{"compound": "Pb2ZrSnO6", "space_group": "I4mm", "system": "on the lattice of Pb2ZrTiO6", "method": "PBEsol", "electron effective mass m* [m_0]": 0.31}
{"compound": "Ag2CuBi", "space_group": "P3m1, no. 156", "system": "pressure: 2.5 GPa", "method": "r²SCAN+D3(BJ)", "remark": "doubtful: the k-mesh, or the interpolation on it, may be too coarse", "density of states N(E) averaged over approximately E_F ± 0.2 eV [states/eV per atom]": 0.331, "⟨v_F⟩ [10⁵ m/s]": 8.973}
{"compound": "Cs2PbSnI6", "space_group": "Pmc21", "system": "+0.75% biaxial strain in the (001) plane", "method": "LDA", "calculated direct band gap [eV]": 2.063, "lab value": "Cs2PbSnI6 (alloy, Pnma): band gap 1.35 eV (film, optical absorption onset)"}
{"compound": "Ba2SbNbO6", "space_group": "Amm2", "method": "PBE", "average volume per atom [Å3/atom]": 16.9}
{"compound": "V7Fe6", "space_group": "R-3m, no. 166", "method": "PET-OMat-S (machine-learned potential)", "VRH shear modulus G [GPa]": 69.70, "E_Hill [GPa]": 183.5, "C11 [GPa]": 302.5, "C12 [GPa]": 135.6, "C13 [GPa]": 110.6, "C33 [GPa]": 212.6}
{"compound": "Ge7Si", "space_group": "C2/m", "system": "+1% biaxial strain in the (001) plane, other dimensions held", "method": "PBEsol", "strain energy [meV atom⁻¹]": 2.408, "mean in-plane stress σ_∥ (positive = tensile) [GPa]": 1.741}
{"compound": "Cd4S2SeTe", "space_group": "Cm, no. 8", "method": "Stillinger-Weber (force field)", "average volume per atom [Å3/atom]": 27.7}
{"compound": "Ni2Al", "space_group": "P-3m1", "system": "+2% biaxial strain in the (11-20) plane, other dimensions held", "method": "MEAM (force field)", "remark": "doubtful: this method may have relaxed the cell to another structure than the given one", "strain energy [meV atom⁻¹]": 10.60, "mean in-plane stress σ_∥ (positive = tensile) [GPa]": 6.909}